* Mn3Co3AsSb2 (P-62m): MACE-MPA-0 (machine-learned potential) atomic volume 15 Å³/atom
* TiSiN$_2$O (Cm, no. 8): MACE-MPA-0 (machine-learned potential) atomic volume 13 Å³/atom
* HgS (P6$_3$mc, no. 186): PET-OMAD-S (machine-learned potential) atomic volume 25 Å³/atom; vs measured: HgS (F-43m): volume = 25.05 Å³/atom (diffraction)
* SnGeSb$_2$Te$_5$ (Cm, no. 8): PET-OMat-S (machine-learned potential) atomic volume 33 Å³/atom
* zinc-blende GaP: DFT-r2SCAN atomic volume 21 Å³/atom; vs measured: volume = 20.24 Å³/atom (diffraction)
* InBr (Cmcm, no. 63): DFT-PBE atomic volume 34 Å³/atom; vs measured: volume = 32.67 Å³/atom (diffraction)
* Cr2Ti2HfZrN6 (C2): DFT-PBE atomic volume 10 Å³/atom
* SnIn$_2$BiCu$_2$Au$_3$ (P3m1, no. 156): PET-OMAD-S (machine-learned potential) atomic volume 22 Å³/atom
* CoNiAl2 (P21): DFT-PBEsol atomic volume 12 Å³/atom
* Al$_2$RhRu (P4/mmm, no. 123): PET-MAD-S 1.6 (machine-learned potential) atomic volume 13 Å³/atom
* PbMg$_5$ (P$\bar{6}$2m, no. 189): PET-MAD-S 1.6 (machine-learned potential) atomic volume 23 Å³/atom
* W$_5$Nb$_2$ (C2/m, no. 12): PET-OMat-S (machine-learned potential) atomic volume 17 Å³/atom
* Tl3AsSe3 (R3m): DFT-PBE atomic volume 32 Å³/atom; vs measured: volume = 28.50 Å³/atom (diffraction)
* Zr$_3$HfO$_8$ (C2/m, no. 12): SevenNet-l3i5+D3(BJ) (machine-learned potential) atomic volume 13 Å³/atom
* FeB-type HfSi: DFT (LDA) atomic volume 16 Å³/atom; vs measured: volume = 16.97 Å³/atom (diffraction)
* Sn$_3$GeTe$_4$ (R3m, no. 160): DFT-PBEsol atomic volume 30 Å³/atom
* TaNbCN (R3m): MACE-MPA-0 (machine-learned potential) atomic volume 11 Å³/atom
* PdNiSi2 (Pmn21): DFT-PBEsol atomic volume 13 Å³/atom
* γ-P$_3$N$_5$ (Imm2, no. 44): PET-OMat-S (machine-learned potential) atomic volume 10 Å³/atom; vs measured: volume = 9.25 Å³/atom (diffraction)
* GaAl$_3$P$_2$N$_2$ (Cmc2$_1$, no. 36): PET-MAD-S 1.6+D3(BJ) (machine-learned potential) atomic volume 15 Å³/atom
* Pb5S4Se (R-3m): PET-MAD-S 1.6 (machine-learned potential) atomic volume 27 Å³/atom
* quartz-type GeO$_2$: rigid-ion Morse (force field) atomic volume 17 Å³/atom; vs measured: volume = 13.53 Å³/atom (diffraction)
* Al$_2$GaInAs$_2$Sb$_2$ (Pm, no. 6): DFT (LDA) atomic volume 27 Å³/atom
* Al$_4$GaIn$_3$P$_6$As$_2$ (Pm, no. 6): PET-OMat-S+D3(BJ) (machine-learned potential) atomic volume 23 Å³/atom
* brookite TiO$_2$: DFT-PBE atomic volume 11 Å³/atom; vs measured: volume = 10.72 Å³/atom (diffraction)
* InS (I4/mcm, no. 140): vdW-DF atomic volume 29 Å³/atom; vs measured: InS (Pnnm): volume = 23.29 Å³/atom (diffraction)
* TiHfGeSi$_3$ (C2, no. 5): DFT-PBEsol atomic volume 15 Å³/atom
* α-Ga2O3 (R-3c): PBEsol+D3(BJ) atomic volume 10 Å³/atom; vs measured: Ga2O3 (C2/m): volume = 10.44 Å³/atom (273 K, diffraction)
* Li$_{18}$Si$_3$Ge$_5$ (P3m1, no. 156): DFT-PBE atomic volume 16 Å³/atom
* Ga$_4$SbAs$_3$ (P$\bar{4}$3m, no. 215): SevenNet-0 (machine-learned potential) atomic volume 25 Å³/atom
* In$_2$S$_2$Te (C2, no. 5): SCAN atomic volume 25 Å³/atom
* VSe (P6$_3$/mmc, no. 194): DFT-PBEsol (remark: not the ground state) atomic volume 17 Å³/atom; vs measured: volume = 16.59 Å³/atom (diffraction)